First-principles data

At the PET-OMat-S (machine-learned potential) level, tetragonal Mn2PtPd (P4/mmm, tetragonal) (remark: not the ground state) shows a single-crystal elastic constant C11 of 122.1 GPa, a single-crystal elastic constant C12 of 151.9 GPa, a single-crystal elastic constant C13 of 118.8 GPa, a single-crystal elastic constant C33 of 153.4 GPa and a single-crystal elastic constant C44 of 81.71 GPa. According to SevenNet-l3i5 (machine-learned potential), HfGeO4 (R-3m) has a single-crystal elastic constant C11 of 291.8 GPa, a single-crystal elastic constant C12 of 184.6 GPa, a single-crystal elastic constant C13 of 199.3 GPa, a single-crystal elastic constant C33 of 230.4 GPa and a single-crystal elastic constant C44 of 167.6 GPa. At the MACE-MPA-0 (machine-learned potential) level, trigonal Ti3Nb3C4 (P-3m1, trigonal) shows a single-crystal elastic constant C11 of 342.2 GPa, a single-crystal elastic constant C12 of 105.4 GPa, a single-crystal elastic constant C13 of 81.84 GPa, a single-crystal elastic constant C33 of 288.8 GPa and a single-crystal elastic constant C44 of -307.4 GPa. At the PET-MAD-S 1.6 (machine-learned potential) level, hexagonal Ba2Hf2P3Br3 (P-6m2, hexagonal) shows a single-crystal elastic constant C11 of 51.66 GPa, a single-crystal elastic constant C12 of 33.54 GPa, a single-crystal elastic constant C13 of 17.27 GPa, a single-crystal elastic constant C33 of 59.87 GPa and a single-crystal elastic constant C44 of -18.94 GPa. At the GGA-PBEsol level, SiTa (P63/mmc) (remark: doubtful: the cell is unstable against strain in DFT) shows a single-crystal elastic constant C11 of 145.2 GPa, a single-crystal elastic constant C12 of 230.6 GPa, a single-crystal elastic constant C13 of 182.8 GPa, a single-crystal elastic constant C33 of 338.2 GPa and a single-crystal elastic constant C44 of 140.5 GPa. According to MACE-MPA-0 (machine-learned potential), rhombohedral LiGaS2 (R3m, rhombohedral) has a single-crystal elastic constant C11 of 96.70 GPa, a single-crystal elastic constant C12 of 75.64 GPa, a single-crystal elastic constant C13 of 17.22 GPa, a single-crystal elastic constant C33 of 104.5 GPa and a single-crystal elastic constant C44 of 0.79 GPa. At the GGA-PBEsol level, Na2TaNbO6 (R-3) (remark: doubtful: the cell is unstable against strain in DFT) shows a single-crystal elastic constant C11 of 253.3 GPa, a single-crystal elastic constant C12 of 81.46 GPa, a single-crystal elastic constant C13 of 85.13 GPa, a single-crystal elastic constant C33 of 254.5 GPa and a single-crystal elastic constant C44 of -17.29 GPa. At the DFT-LDA level, NaAu3S2 (Fd-3m) (remark: doubtful: the cell is unstable against strain in DFT) shows a single-crystal elastic constant C11 of 42.05 GPa, a single-crystal elastic constant C12 of 37.47 GPa and a single-crystal elastic constant C44 of -13.25 GPa. At the SevenNet-0 (machine-learned potential) level, K5LiF6 (P-3m1) shows a single-crystal elastic constant C11 of 27.56 GPa, a single-crystal elastic constant C12 of 42.25 GPa, a single-crystal elastic constant C13 of 22.35 GPa, a single-crystal elastic constant C33 of 57.01 GPa and a single-crystal elastic constant C44 of 18.28 GPa. At the PET-OMat-S (machine-learned potential) level, cubic InPb3 (Fm-3m, cubic) shows a single-crystal elastic constant C11 of 34.30 GPa, a single-crystal elastic constant C12 of 36.78 GPa and a single-crystal elastic constant C44 of 15.89 GPa. According to r²SCAN, trigonal Pb2HgSe3 (P-3m1, trigonal) (remark: doubtful: the cell is unstable against strain in DFT) has a single-crystal elastic constant C11 of 62.56 GPa, a single-crystal elastic constant C12 of 65.35 GPa, a single-crystal elastic constant C13 of 44.81 GPa, a single-crystal elastic constant C33 of 77.50 GPa and a single-crystal elastic constant C44 of -12.39 GPa. According to EAM (force field), B2 AgMg (Pm-3m) has a single-crystal elastic constant C11 of 72.95 GPa, a single-crystal elastic constant C12 of 76.47 GPa and a single-crystal elastic constant C44 of 50.64 GPa. In experiments on it, the C11 is 84 GPa (B2, single crystal, 298 K), the C12 is 59.3 GPa (beta', single crystal, 77 K) and the C44 is 47.5 GPa (at 300 K, by ultrasonic pulse-echo, on a single crystal). At the SevenNet-l3i5 (machine-learned potential) level, trigonal TiV2MoN4 (P3m1, trigonal) (P3m1 order with 4% unlike pairs) shows a single-crystal elastic constant C11 of 349.6 GPa, a single-crystal elastic constant C12 of 163.1 GPa, a single-crystal elastic constant C13 of 156.0 GPa, a single-crystal elastic constant C33 of 617.2 GPa, a single-crystal elastic constant C44 of -0.40 GPa and a max. Γ phonon freq. (computed cell) of 691.1 cm^-1. According to PET-OMat-S (machine-learned potential), tetragonal Fe2Ni3 (I4/mmm, tetragonal) has a single-crystal elastic constant C11 of 168.1 GPa, a single-crystal elastic constant C12 of 233.9 GPa, a single-crystal elastic constant C13 of 138.8 GPa, a single-crystal elastic constant C33 of 286.1 GPa and a single-crystal elastic constant C44 of 95.61 GPa. At the MACE-MPA-0 (machine-learned potential) level, trigonal Ga2Al5BN8 (P3m1, trigonal) shows a single-crystal elastic constant C11 of -170.9 GPa, a single-crystal elastic constant C12 of 634.2 GPa, a single-crystal elastic constant C13 of 90.71 GPa, a single-crystal elastic constant C33 of 377.5 GPa and a single-crystal elastic constant C44 of 31.41 GPa. At the SevenNet-l3i5 (machine-learned potential) level, trigonal SrCa2CO (P3m1, trigonal) shows a single-crystal elastic constant C11 of 42.91 GPa, a single-crystal elastic constant C12 of 3.60 GPa, a single-crystal elastic constant C13 of -0.11 GPa, a single-crystal elastic constant C33 of -0.14 GPa and a single-crystal elastic constant C44 of -0.02 GPa. At the SevenNet-0 (machine-learned potential) level, CuPbAs (P42/mmc) shows a single-crystal elastic constant C11 of 93.04 GPa, a single-crystal elastic constant C12 of 19.53 GPa, a single-crystal elastic constant C13 of 22.85 GPa, a single-crystal elastic constant C33 of 26.36 GPa and a single-crystal elastic constant C44 of -7.08 GPa. At the GGA-PBE level, rhombohedral InBN2 (R3m, rhombohedral) (remark: doubtful: the cell is unstable against strain in DFT) shows a single-crystal elastic constant C11 of -918.1 GPa, a single-crystal elastic constant C12 of 1245 GPa, a single-crystal elastic constant C13 of 102.1 GPa, a single-crystal elastic constant C33 of 504.5 GPa and a single-crystal elastic constant C44 of 21.15 GPa. At the DFT-LDA level, tetragonal SrO (P4/nmm, tetragonal) (remark: doubtful: the cell is unstable against strain in DFT) shows a single-crystal elastic constant C11 of 0.09 GPa, a single-crystal elastic constant C12 of 262.0 GPa, a single-crystal elastic constant C13 of -5.67 GPa, a single-crystal elastic constant C33 of 104.4 GPa and a single-crystal elastic constant C44 of 8.68 GPa. According to GGA-PBE, cubic NbAg7 (Im-3m, cubic) (remark: doubtful: the cell is unstable against strain in DFT) has a single-crystal elastic constant C11 of 83.32 GPa, a single-crystal elastic constant C12 of 104.2 GPa and a single-crystal elastic constant C44 of 23.57 GPa. According to MACE-MPA-0 (machine-learned potential), SnHgSe2 (R-3m) has a single-crystal elastic constant C11 of 69.98 GPa, a single-crystal elastic constant C12 of 45.02 GPa, a single-crystal elastic constant C13 of 43.94 GPa, a single-crystal elastic constant C33 of 69.34 GPa and a single-crystal elastic constant C44 of 1.18 GPa. According to EAM (force field), body-centered cubic Al (remark: doubtful: the cell is unstable against strain in DFT) has a single-crystal elastic constant C11 of 70.20 GPa, a single-crystal elastic constant C12 of 72.53 GPa and a single-crystal elastic constant C44 of 29.96 GPa. According to PET-OMat-S (machine-learned potential), rhombohedral Na2PdO6 (R-3, rhombohedral) has a single-crystal elastic constant C11 of 60.03 GPa, a single-crystal elastic constant C12 of 37.87 GPa, a single-crystal elastic constant C13 of 47.48 GPa, a single-crystal elastic constant C33 of 101.8 GPa and a single-crystal elastic constant C44 of 6.28 GPa. At the PET-MAD-S 1.6 (machine-learned potential) level, hexagonal Cs5NaSe3 (P-62m, hexagonal) shows a single-crystal elastic constant C11 of 34.31 GPa, a single-crystal elastic constant C12 of 18.56 GPa, a single-crystal elastic constant C13 of -6.05 GPa, a single-crystal elastic constant C33 of 14.35 GPa and a single-crystal elastic constant C44 of -5.13 GPa. According to PET-OMat-S (machine-learned potential), La (I4/mmm) (remark: doubtful: the cell is unstable against strain in DFT) has a single-crystal elastic constant C11 of 6.51 GPa, a single-crystal elastic constant C12 of 58.94 GPa, a single-crystal elastic constant C13 of 10.67 GPa, a single-crystal elastic constant C33 of 42.48 GPa and a single-crystal elastic constant C44 of 14.93 GPa. At the MACE-MPA-0 (machine-learned potential) level, Sn4ZnS5 (I4/mmm) shows a single-crystal elastic constant C11 of 59.68 GPa, a single-crystal elastic constant C12 of 30.67 GPa, a single-crystal elastic constant C13 of 10.76 GPa, a single-crystal elastic constant C33 of 42.81 GPa and a single-crystal elastic constant C44 of -11.95 GPa. At the GGA-PBEsol level, trigonal B3AlIn2N6 (P31m, trigonal) (remark: doubtful: the cell is unstable against strain in DFT) shows a single-crystal elastic constant C11 of -2157 GPa, a single-crystal elastic constant C12 of 2586 GPa, a single-crystal elastic constant C13 of 117.4 GPa, a single-crystal elastic constant C33 of 577.0 GPa and a single-crystal elastic constant C44 of -1517 GPa. At the MACE-MPA-0 (machine-learned potential) level, rhombohedral Bi3AlO6 (R3, rhombohedral) shows a single-crystal elastic constant C11 of 125.2 GPa, a single-crystal elastic constant C12 of 109.5 GPa, a single-crystal elastic constant C13 of 43.96 GPa, a single-crystal elastic constant C33 of 92.44 GPa and a single-crystal elastic constant C44 of 13.89 GPa. According to CHGNet 0.3.0 (machine-learned potential), trigonal PbZnO2 (P3m1, trigonal) (at 0.5 GPa) has a single-crystal elastic constant C11 of 126.3 GPa, a single-crystal elastic constant C12 of 77.99 GPa, a single-crystal elastic constant C13 of 57.16 GPa, a single-crystal elastic constant C33 of 152.9 GPa and a single-crystal elastic constant C44 of -1.87 GPa. At the PET-OMat-S+D3(BJ) (machine-learned potential) level, tetragonal RbCuTiN2 (P-4m2, tetragonal) (remark: doubtful: the cell is unstable against strain in DFT) shows a single-crystal elastic constant C11 of 176.4 GPa, a single-crystal elastic constant C12 of 81.08 GPa, a single-crystal elastic constant C13 of 26.05 GPa, a single-crystal elastic constant C33 of 121.4 GPa and a single-crystal elastic constant C44 of -13.83 GPa. At the MACE-MPA-0 (machine-learned potential) level, tetragonal Pb2TiSnO6 (P4mm, tetragonal) shows a single-crystal elastic constant C11 of 223.3 GPa, a single-crystal elastic constant C12 of 62.78 GPa, a single-crystal elastic constant C13 of 67.89 GPa, a single-crystal elastic constant C33 of 70.46 GPa and a single-crystal elastic constant C44 of -41.89 GPa. According to PET-OMat-S (machine-learned potential), hexagonal K3Ag3Bi2 (P-6m2, hexagonal) has a single-crystal elastic constant C11 of -29.98 GPa, a single-crystal elastic constant C12 of 87.13 GPa, a single-crystal elastic constant C13 of 9.02 GPa, a single-crystal elastic constant C33 of 18.20 GPa and a single-crystal elastic constant C44 of -1.48 GPa.